Computed values

1. GaTaSe4 (P2/c, #13): DFT-r2SCAN calculated band-gap energy 0.46 eV
2. Sc3Te2Se (P-3m1, #164), -4.5% uniaxial strain along [0001]: DFT-HSE06 calculated band-gap energy 0.00 eV
3. Sn3SSe2Te3 (P3m1, #156): DFT-HSE06 calculated band-gap energy 0.00 eV
4. CaAl2Si2-type BaCd2As2 (P-3m1): DFT-PBEsol calculated band-gap energy 0.29 eV [experimental value: band gap = 0.73 eV (powder, photoluminescence)]
5. AlB4As5 (R3m, #160): HISS calculated band-gap energy 0.78 eV
6. Ag3VS2Se2 (Cmm2), on the lattice of Na3VS2Se2: RS-DDH calculated band-gap energy 2.55 eV
7. ZrTaWMo (Pm, #6): HSE12s calculated band-gap energy 0.00 eV
8. FeCo2Ga (Fm-3m), +1.5% uniaxial strain along [111], other dimensions held: DFT-HSE06 calculated band-gap energy 0.00 eV [experimental value: unstrained FeCo2Ga (Fm-3m): band gap = 0 eV (metallic, no gap)]
9. Rb4HCl2Br (P2/m, #10), +1% uniaxial strain along [100]: B1WC calculated band-gap energy 4.62 eV
10. WTiMo2Te8 (Pmm2, #25), at 2 GPa: DFT (LDA) calculated band-gap energy 0.00 eV
11. TiP-type zirconium monoarsenide (P6_3/mmc, #194), +5.4% shear strain between [11-20] and [0001]: rev-vdW-DF2 calculated band-gap energy 0.00 eV [experimental value: unstrained ZrAs (P63/mmc): band gap = 0 eV (metallic, no gap)]
12. ZnHgTi2O6 (R3), -1.2% uniaxial strain along [0001]: HSEsol calculated band-gap energy 3.92 eV
13. Sc2GaN3 (Immm, #71): DFT-HSE06 calculated band-gap energy 1.97 eV
14. BiSbIn2O6 (Pmn2_1, #31): HSE12 calculated band-gap energy 3.51 eV
15. 1T-HfS2 (P-3m1), at 2 GPa: r2SCAN+D3(BJ) calculated band-gap energy 1.10 eV [experimental value: HfS2 (1T octahedral layered, P-3m1) at ambient pressure: band gap = 1.96 eV]
16. In4N2PSb (Cm, #8): HISS+SOC calculated band-gap energy 0.00 eV
17. KNaGe2H6 (Pm): DFT-r2SCAN calculated band-gap energy 2.58 eV
18. MoRuNi2 (Pmm2, #25): revTPSS calculated band-gap energy 0.00 eV
19. LiNbO3-type ZnSnO3 (R3c), +3% biaxial strain in the (11-20) plane: EV93 calculated band-gap energy 1.37 eV [experimental value: unstrained ZnSnO3 (R3c): band gap = 3.4 eV]
20. stishovite (silicon dioxide), -2% uniaxial strain along [100]: DFT-r2SCAN calculated band-gap energy 6.62 eV [experimental value: unstrained SiO2 (P42/mnm): optical gap = 8.75 eV (single crystal, 290 K, optical absorption threshold)]
21. W2Ta3 (C2/m, #12): DFT-HSE06 calculated band-gap energy 0.00 eV
22. PtCoSi (F-43m), on the lattice of PtPdSi: DFT-HSE06 calculated band-gap energy 0.00 eV
23. Mg2Sc2Cd3Zn (P-4m2): DFT-PBEsol calculated band-gap energy 0.00 eV
24. ScAlCl6 (C2, #5), on the lattice of YAlCl6: r2SCAN+D3(BJ)-ATM+SOC calculated band-gap energy 3.93 eV
25. Cs2SnF6 (P-3m1): revPBE0+SOC calculated band-gap energy 8.71 eV
26. 3R delafossite YCuO2, +2% uniaxial strain along [11-20]: HISS calculated band-gap energy 4.42 eV [experimental value: unstrained YCuO2 (phase not stated): optical gap = 3.5 eV]
27. Co2FeSi (Fm-3m, #225), -2.4% uniaxial strain along [001]: HSEsol calculated band-gap energy 0.00 eV
28. LiRhTe2 (R-3m, #166): DFT-HSE06 calculated band-gap energy 0.48 eV
29. ordered In0.8Ga0.2P0.6Sb0.4 (R3m, #160), +0.8% biaxial strain in the (11-20) plane: BLYP+D3 calculated band-gap energy 0.00 eV
30. Li2BiAsO6 (C2, #5): sX-LDA calculated band-gap energy 3.52 eV
31. Fe5Ni (P4/mmm, #123): HISS (remark: not the ground state) calculated band-gap energy 0.00 eV
32. Sc5AgSe8 (F-43m): r2SCAN+D3(BJ)-ATM calculated band-gap energy 1.50 eV